[vdW-DF-cx] ScSI in Pmmn, no. 59: unit cell dimension a = 3.867 Å, cell parameter along the b axis = 5.060 Å, unit-cell edge length c = 8.837 Å
[DFT (LDA)] fluorite-type SrCl2: highest zone-center phonon frequency with LO-TO splitting = 236 cm-1, ω_LO(Γ) = 236 cm-1; vs experimental value: zone-centre LO phonon = 243 cm⁻¹ (fluorite)
[optB88-vdW] cubic Laves phase HoIr2: unit cell dimension a = 7.556 Å; vs experimental value: a = 7.503 Å (diffraction)
[RPBE] NaCl-type GdAs: calculated band gap = 0.00 eV
[r2SCANh] cubic KNbO3: calculated minimum direct energy gap = 3.41 eV
[r2SCAN+D4] manganosite (MnO): unit cell dimension a = 4.403 Å; vs experimental value: a = 4.446 Å (cubic, powder, 298 K, X-ray diffraction)
[revPBE] defect chalcopyrite ZnGa2S4 in I-4: unit cell dimension a = 5.441 Å, unit-cell edge length c = 10.605 Å; vs experimental value: a = 5.274, c = 10.44 Å (defect chalcopyrite, 298 K, structure assignment uncertain)
[PBE+U] MnAl2O4 spinel in Fd-3m: single-crystal elastic constant C33 = 244 GPa, single-crystal elastic constant C44 = 107 GPa, single-crystal elastic constant C66 = 107 GPa; vs experimental value: C44 = 124.9 GPa (single crystal, Brillouin scattering)